Simulation summary

AM05 run on Ag finished: Fermi-level density of states = 0.261 states/eV per atom, average Fermi velocity = 14.54 10⁵ m/s, single-crystal elastic constant C11 = 130.3 GPa, single-crystal elastic constant C12 = 100.4 GPa; vs experiment: C11 122.2 GPa (fcc, single crystal, 298 K), C12 92 GPa (cubic, 298 K)
PBE+U run on Pb2MgS2Se (P3m1) finished: hole conductivity effective mass (directional harmonic mean) = 0.223 mₑ
r2SCAN run on Si2Th3 (P4/mbm), ε_biax = +1% in the (100) plane finished: V/N = 26.1 Å³ per atom; vs experiment: unstrained Si2Th3 (P4/mbm): volume 25.50 Å³/atom (diffraction)
PBE run on HfSi4Zr3 (Pmm2) finished: formation energy per atom = -0.54 eV/atom
PBEsol run on CoFeHfNi (P4mm) (remark: doubtful) finished: lattice constant c = 5.347 Å
PBEsol run on B4Co2FeNi (Pm), +1% axial strain in the [010] direction (remark: doubtful) finished: mean density of states in a window of roughly ±0.2 eV centred on E_F = 0.201 states/eV per atom
PW91 run on F6NbZr (Fm-3m), ε_biax = +1.5% in the (001) plane finished: mean density of states in a window of roughly ±0.2 eV centred on E_F = 1.054 states/eV per atom
PET-MAD-S 1.6 (machine-learned potential) run on Ge2HfO8Zr (I-4) finished: V/N = 10.4 Å³ per atom
LDA run on Be3S2Se2Zn (P3m1) finished: hole conductivity effective mass (directional harmonic mean) = 0.486 mₑ
PBE run on AlInN4Sc2 (C2/m) finished: polycrystalline shear modulus in the Voigt-Reuss-Hill approximation = 117.2 GPa, polycrystalline Young's modulus (Hill) = 292.4 GPa, ν (Hill average) = 0.247, longitudinal sound velocity v_l (polycrystalline) = 8.083 km/s, aggregate shear-wave velocity V_S = 4.683 km/s
PET-OMat-S (machine-learned potential) run on Al2NP (P3m1), ε_biax = +2.4% in the (0001) plane (remark: without LO-TO splitting) finished: highest Γ-point phonon frequency = 627 cm-1
r2SCAN run on Al4In2NP5 (Cm) finished: m_e* = 0.18 mₑ
PBE+D3(BJ) run on CdI2-type Se2Sn, +1% axial strain in the [1-100] direction finished: average transverse strain = -0.335 %
r2SCAN run on NbO8Sc2Ta (P2) finished: V/N = 11.7 Å³ per atom
PBEsol run on CSSc2 (R3m) finished: theoretical smallest direct gap = 0.688 eV
r2SCAN run on Na4FeO3 (Cc) finished: shortest bond length from Fe to its first coordination sphere = 1.859 Å, longest Fe bond length in the first coordination shell = 1.883 Å